Computed values

[r²SCAN] As2CSc2Y2 (space group I4/mmm, tetragonal): near-Fermi-level density of states (DOS, window half-width ≈ 0.2 eV) = 0.818 states/eV per atom
[GGA-PBEsol] As3GaIn3Sb (space group Amm2, orthorhombic) (remark: without LO-TO splitting): maximum zone-center phonon frequency (no LO-TO splitting) = 231 cm^-1
[r²SCAN+D3(BJ)] BrGaI2 (space group P-1, triclinic): average volume per atom = 39 Å3/atom
[r²SCAN-L] CuGaI4 (space group I-4): average volume per atom = 37 Å3/atom; vs experimental value: volume = 35.91 Å³/atom (diffraction)
[BEEF-vdW] PtGa2S4 (space group C2/m) (remark: doubtful: a missing or small moment may come from starting with too little spin, or none): E_f = -0.5 eV atom⁻¹
[SevenNet-l3i5 (machine-learned potential)] GaNiSn (space group F-43m, cubic): bulk elastic modulus = 88 GPa
[r²SCAN] Cs2LiSb (space group F-43m): hole effective mass mh* harmonically averaged over directions = 0.852 m₀
[r²SCAN] Cu2Ga2O3S (space group Cm, monoclinic) (remark: without LO-TO splitting): maximum zone-center phonon frequency (no LO-TO splitting) = 642 cm^-1
[HISS+SOC] InMg2SnSr (space group I4mm, tetragonal): near-Fermi-level density of states (DOS, window half-width ≈ 0.2 eV) = 0.204 states/eV per atom
[r²SCAN] KBaTi2O6 (space group Fm-3m) (remark: doubtful): near-Fermi-level density of states (DOS, window half-width ≈ 0.2 eV) = 0.301 states/eV per atom
[GGA-PBEsol] BaS4W (space group I4_1/a, tetragonal): E_f = -1.0 eV atom⁻¹
[MACE-MPA-0 (machine-learned potential)] AgKO2 (space group C2/m, monoclinic): E_f = -0.8 eV atom⁻¹
[optB88-vdW] Ge8SiSn3 (space group P3m1, trigonal): lowest q = 0 optical phonon frequency ν_opt (minus sign if imaginary) = 30.75 cm^-1
[LDA] Au6Ag (space group P4/mmm): E_f = 0.1 eV atom⁻¹
[r²SCAN] AuGeLa (space group P-6m2, hexagonal): theoretical density = 9.367 g/cc, mean nearest-neighbor separation = 2.817 Å, unit cell dimension a = 4.437 Å, cell length c = 4.247 Å, average distance from the Au site to its 3 nearest neighbors = 2.562 Å
[WC] Fe3N2 (space group I4/mmm, tetragonal), uniaxial strain ∥ [100]: +0.75% (remark: not the ground state): near-Fermi-level density of states (DOS, window half-width ≈ 0.4 eV) = 1.175 states/eV per atom, maximum site-projected spin moment = 2.417 μB
[BLYP] In2MgTe4 (space group P-42m, tetragonal): bulk elastic modulus = 20 GPa
[r²SCAN+D3(BJ)] At3La (space group Cmcm, orthorhombic): average volume per atom = 43 Å3/atom
[SG4] C6NbTi5 (space group P-3m1, trigonal): calculated band gap Eg = 0.0 eV
[PET-OMAD-S (machine-learned potential)] Al3IrRh2 (space group P4/mmm, tetragonal): average volume per atom = 13 Å3/atom
[HSE] CaF6InV (space group P312, trigonal): calculated band gap Eg = 3.5 eV
[SevenNet-l3i5 (machine-learned potential)] Cs2SeSO5 (space group P1) (remark: doubtful: the cell and its end members may not have kept one structure): ΔH_mix relative to Cs2Se2O5 (P1) and Cs2S2O5 (P1) = 3.641 meV atom⁻¹
[WC] MnO6SnSr2 (space group I4/m, tetragonal), biaxial ε∥ = +1.2%, (001) plane: magnetic moment = 0.3 μB/atom
[r²SCAN] Ge5Sn3 (space group Cm, monoclinic), biaxial ε∥ = +3%, (001) plane: near-Fermi-level density of states (DOS, window half-width ≈ 0.2 eV) = 0.052 states/eV per atom, energy relative to the unstrained structure = 16.60 meV atom⁻¹, mean in-plane stress (negative in compression) = 3.090 GPa
[PET-OMat-S (machine-learned potential)] BaRhAl4Si2 (space group P4/mmm): polycrystalline shear modulus in the Voigt-Reuss-Hill approximation = 51.46 GPa, polycrystalline Young's modulus (Hill) = 127.9 GPa, elastic tensor component C11 = 148.4 GPa, elastic tensor component C12 = 45.19 GPa, elastic tensor component C13 = 57.60 GPa, elastic tensor component C33 = 129.6 GPa
[WC] Mo4Zr (space group R-3m, rhombohedral): near-Fermi-level density of states (DOS, window half-width ≈ 0.2 eV) = 0.571 states/eV per atom
[GGA-PBEsol] Ca3CoC4 (space group C2/m) (remark: without LO-TO splitting): maximum zone-center phonon frequency (no LO-TO splitting) = 1625 cm^-1
[GGA-PBEsol] Mg3SeTe3Zn (space group Pmm2, orthorhombic): hole effective mass mh* harmonically averaged over directions = 0.682 m₀, polycrystalline shear modulus in the Voigt-Reuss-Hill approximation = 14.28 GPa, polycrystalline Young's modulus (Hill) = 38.38 GPa, Hill-averaged Poisson ratio = 0.344, polycrystalline longitudinal elastic wave velocity vl = 3.812 km/s
[PET-OMat-S (machine-learned potential)] chalcopyrite AgAlS2 (space group I-42d), +2.4% biaxial strain in the (110) plane (remark: without LO-TO splitting): maximum zone-center phonon frequency (no LO-TO splitting) = 405 cm^-1
[PET-OMat-S+D3(BJ) (machine-learned potential)] HgS6Te2Zn7 (space group P3m1, trigonal), biaxial ε∥ = +3%, (0001) plane: average volume per atom = 23 Å3/atom
[r²SCAN] Si7Sn (space group Pmm2, orthorhombic): calculated lowest direct band-gap energy E_dir = 0.579 eV
[HSE] Heusler Co2ScSn, biaxial ε∥ = +3%, (001) plane: calculated band gap Eg = 0.0 eV